Simulation summary

Within r²SCAN, CeAgSb<sub>2</sub> (space group P4/nmm, No. 129) is found to have an E<sub>surf</sub> for the lowest-energy termination of the most easily formed face of 0.74 J/m^2.
Within r2SCAN+rVV10, Li3MgAl2 (space group P21/m) is found to have a formation energy per atom of -0.10 eV/atom.
LiBiO<sub>2</sub> (space group Ibam, No. 72) was studied in r2SCAN+rVV10, where its ρ<sub>calc</sub> equals 7.35 g/cm3, its E<sub>compound</sub> − E<sub>competing</sub> phases equals -15 meV per atom and its crystal binding energy relative to isolated atoms equals 4.10 eV/atom.
NaInS<sub>2</sub> (space group R-3m, No. 166) was studied in HSE06, where its calculated direct gap E<sub>g</sub>^dir equals 3.02 eV and its bandgap calculated with spin–orbit coupling (SOC) equals 2.80 eV. In the lab, it shows a band gap of 2.3 eV.
The (111) surface of YWN2 (space group Pnma) was studied in r²SCAN, where its surface energy γ equals 2.12 J/m^2.
Within r²SCAN, Ho3SbO7 (space group Cmcm) (remark: 4f levels left out) is found to have a calculated direct gap E<sub>g</sub>^dir of 4.03 eV.
YMgAg (space group P-62m) was studied in r²SCAN, where its formation energy per atom equals -0.28 eV/atom.
The (10-2) surface of Sr2CdWO6 (space group P21/c) was studied in r2SCAN+rVV10, where its surface energy γ equals 1.33 J/m^2.
Hf<sub>2</sub>TiN (space group C222<sub>1</sub>, No. 20) was studied in r²SCAN, where its mean atomic volume equals 16.2 Å³ per atom.
A (201) slab of Sc<sub>2</sub>TeO<sub>6</sub> (space group P4<sub>2</sub>/mnm, No. 136) was studied in r²SCAN, where its surface energy γ equals 1.48 J/m^2.
Within r2SCAN+rVV10, from the elastic constants, Ga<sub>2</sub>BiSb (space group I-42d, No. 122) is found to have a v<sub>L</sub> (polycrystal) of 3.71 km/s, a transverse elastic wave velocity v<sub>t</sub> of the polycrystalline material of 2.14 km/s and a Debye characteristic temperature from elastic data of 226 K.
Within HSE06, as a correction to r2SCAN+rVV10, a (001) slab of KTbSe<sub>4</sub> (space group P4/nbm, No. 125) (remark: 4f levels left out) is found to have an IP (HSE06) of 1.55 eV and an electron affinity (EA) from the HSE06 hybrid functional of 0.32 eV.
Within HSE06, Ba2Lu2O5 (space group Ima2) is found to have a calculated VBM–CBM gap of 3.80 eV.
A neutral nitrogen-site vacancy (V_N) in Zr3AuN (space group Cmcm, no. 63) (N-rich) was studied in r²SCAN, where its ΔE<sub>f</sub> equals 4.73 eV.
CdGeN<sub>2</sub> (space group I-42d, No. 122) was studied in r²SCAN, where its calculated VBM–CBM gap equals 1.23 eV.
Within HSE06, B8 BaO is found to have a formation energy per atom of -2.53 eV/atom. Experiment gives BaO (Fm-3m) a formation enthalpy of -133.4 kcal/mol (heat of oxidation per mole of metal).
Within r2SCAN+rVV10, CuSiPSe (space group R3m, No. 160) is found to have a ρ<sub>calc</sub> of 4.40 g/cm3, an E<sub>compound</sub> − E<sub>competing</sub> phases of 51 meV per atom, a crystal binding energy relative to isolated atoms of 4.06 eV/atom and a density of states at the Fermi level of 0.11 per eV per atom.
ordered TlSe<sub>0.5</sub>S<sub>0.5</sub> (space group Fmmm, No. 69) was studied in an optimally tuned hybrid (PBE-based), where its SR exact-exchange weight from optimal tuning equals 22.1 % and its spatial spread of the Wannier orbital on which the hybrid functional is tuned equals 3.46 Å².
The point defect Co<sub>Ga</sub> in AgGaTeS (space group Cc, No. 9) was studied in the study of a defect (r2SCAN+rVV10, along one configuration coordinate), where its defect emission linewidth (FWHM) at T = 300 K equals 0.19 eV.
Within HSE06+D3, Al2SnTe (space group I-42d) is found to have a net spin moment of 0.00 μ_B/atom.
Within r²SCAN, V<sub>3</sub>MoRu<sub>2</sub> (space group Cmmm, No. 65) is found to have a formation energy per atom of -0.31 eV/atom.
Within HSE06, BaCu2O2 (space group I41/amd) is found to have a calculated VBM–CBM gap of 2.59 eV.
A (110) slab of SrAl<sub>2</sub>Te<sub>4</sub> (space group I422, No. 97) was studied in r2SCAN+rVV10, where its surface energy γ equals 0.44 J/m^2.
A (210) slab of Ho<sub>2</sub>Pd<sub>2</sub>In (space group P4/mbm, No. 127) was studied in r²SCAN, where its surface energy γ equals 1.33 J/m^2.
LiMgAu (space group P3m1, No. 156) was studied in r²SCAN, where its calculated VBM–CBM gap equals 0.00 eV.
A (102) slab of AgZn<sub>2</sub>InS<sub>4</sub> (space group I-42m, No. 121) was studied in r²SCAN, where its VBM depth below vacuum equals 5.93 eV.
NiIn<sub>2</sub>Se<sub>4</sub> (space group P-3m1, No. 164) was studied in r2SCAN+rVV10, where its shear modulus G equals 18 GPa and its Young's modulus equals 46 GPa.
Within r²SCAN, Ba<sub>2</sub>VS<sub>4</sub> (space group Pnma, No. 62) is found to have a ρ<sub>calc</sub> of 3.98 g/cm3, an E<sub>compound</sub> − E<sub>competing</sub> phases of 17 meV per atom, a crystal binding energy relative to isolated atoms of 4.83 eV/atom and a density of states at the Fermi level of 0.23 per eV per atom.
Within HSE06, alpha-BiBr (space group C2/m, No. 12) is found to have a calculated VBM–CBM gap of 1.01 eV. Measurements on it find a band gap of 0.26 eV (4.2 K, scanning tunnelling spectroscopy away from step edges).
Within r2SCAN+rVV10, a (010) slab of YInTe<sub>3</sub> (space group Ama2, No. 40) is found to have a VBM depth below vacuum of 5.74 eV.
A (010) slab of HfVIr (space group Imma, No. 74) was studied in r²SCAN, where its surface energy γ equals 3.03 J/m^2.
Within r2SCAN+rVV10, Ba16Sn7CS32 (space group P1) is found to have a ρ<sub>calc</sub> of 4.27 g/cm3, an E<sub>compound</sub> − E<sub>competing</sub> phases of 36 meV per atom and a crystal binding energy relative to isolated atoms of 4.59 eV/atom.